## strontium hafnium oxide (Cmcm)
DFT (r2SCAN) results
volume: 13.5 Å3/atom

## LiPbF₃ (R3m)
RPA@r²SCAN results
formation enthalpy: -2.71 eV per atom

## InGa2N3 (I-4m2)
hybrid DFT (HSE06) results
calculated minimum direct band gap: 1.849 eV

## Ta₃W₅ (Im3̄m)
PET-OMAD-S (machine-learned potential) results
formation enthalpy: -0.07 eV per atom

## W₃SnSe₄Te₄ (Pmm2)
rVV10 results
electronic density of states near the Fermi level (within about 0.4 eV): 0.333 states/eV per atom
polycrystalline shear modulus in the Voigt-Reuss-Hill approximation: 17.79 GPa
aggregate Young's modulus Y (VRH): 46.07 GPa
isotropic Poisson ratio (VRH): 0.295

## RbCuSe (P-6m2)
DFT (PBEsol) results
lowest Γ-point phonon frequency excluding acoustic modes (imaginary reported as negative): 76.06 cm⁻¹

## orthorhombic SrCuO₂, -1% (010) biaxial strain
PET-OMAD-S (machine-learned potential) results
energy difference ΔE with respect to the unstrained lattice: 1.406 meV atom⁻¹
average of the two in-plane principal stresses (tension taken as positive): -1.613 GPa

## Mg3AgCu2 (P4/mmm)
DFT (r2SCAN) results
ab-plane electron-phonon resistivity at room temperature: 4.140 μΩ cm
phonon-limited resistivity along the c axis at room temperature: 4.568 μΩ cm
EPC constant λ: 0.253
electron mean free path λ (300 K): 22.30 nm

## BaAl₂Zn₂ (I4/mmm)
hybrid DFT (HSE06) results
formation enthalpy: -0.25 eV per atom

## SrSnP₂O₈ (C2/m)
DFT (PBEsol) results
volume: 13.3 Å3/atom
experimental value: SrSnP2O8 (C2/c): volume = 13.23 Å³/atom (293 K, diffraction)

## PbSn₄S₅ (R3̄m)
vdW-DF2 results
formation enthalpy: -0.62 eV per atom

## Ti₄NbCo₅ (P4/mmm)
AM05 results
remark: doubtful: it includes the strain energy of another functional's geometry
formation enthalpy: -0.35 eV per atom